In experiments on In0.5Ga0.5N (alloy, wurtzite, P63mc), the band gap is 1.75 eV (film, 295 K, optical absorption). Within HSE06@PBE, ordered In0.5Ga0.5N in Pmc2_1 (-1.5% uniaxial deformation along [001], cell otherwise fixed) is found to have a calculated bandgap of 1.5 eV.
In experiments on RbN3 (I4/mcm), the highest zone-centre phonon is 2008 cm⁻¹ (infrared). rubidium azide in P4/mmm was studied in LDA (remark: without LO-TO splitting), where its ω_max(Γ) equals 2175 cm^-1.
Within LDA, ordered Cd0.5Zn0.5O in P3m1 (remark: doubtful: it includes the strain energy of another functional's geometry) is found to have a ΔEf of -1.3 eV per atom.
Within PBE, ZrAl in Pm-3m is found to have a V/N of 19 Å^3/atom.
Within PET-OMat-S (machine-learned potential), WNbCo6 in P-6m2 is found to have a V/N of 12 Å^3/atom.
In experiments on HgS (P3121), the formation enthalpy is -58.16 kJ/mol (298 K, red form). mercury sulfide in P6_3mc (initial space group P63mc, form 1) was studied in r2SCAN (remark: doubtful), where its ΔEf equals -0.2 eV per atom.
Within PBE, Ba2TiSnO6 in P4/mmm (in the unit cell of Sr2TiSnO6) (remark: doubtful) is found to have a harmonic average of the effective mass of holes over crystal directions of 1.224 m0.
ordered W0.5Mo0.5O3 in P4/nmm ((110)-plane biaxial strain: +1%) was studied in PBEsol, where its perpendicular strain ε⊥ along the (110) normal equals -0.147 %.